formula & symmetry & method & V/N [Å³ per atom] & expt. \\
\hline
Cs₂CdBr₄ (cesium cadmium bromide) & Pnma & r²SCAN+rVV10 & 39.3 & volume = 40.60 Å³/atom (diffraction) \\